First-principles data

When IrSrH$_7$ in P2$_1$/m is calculated with HSE06, the computed VBM–CBM gap is 3.85 eV.
We ran HSE06 on TlSb$_2$O$_3$I in R3 and found that its computed VBM–CBM gap is 2.95 eV.
We ran r²SCAN on Na2TeO4 in C2/m and found that its computed VBM–CBM gap is 2.42 eV.
We ran HSE06 on hexagonal cesium cadmium chloride in P6$_3$/mmc and found that its computed VBM–CBM gap is 4.01 eV. In the lab, it shows an optical gap of 4.75 eV (optical absorption).
We ran HSE06 on VLi$_2$OF$_5$ in Imm2 and found that its computed VBM–CBM gap is 5.12 eV.
When In$_2$TeSe$_2$ in R3m is calculated with HSE06, the computed VBM–CBM gap is 0.34 eV.
When RuP$_6$S$_2$ in C2/m is calculated with r²SCAN, the computed VBM–CBM gap is 0.00 eV.
When hexagonal LiZnSb in P63mc is calculated with HSE06, the computed VBM–CBM gap is 1.04 eV.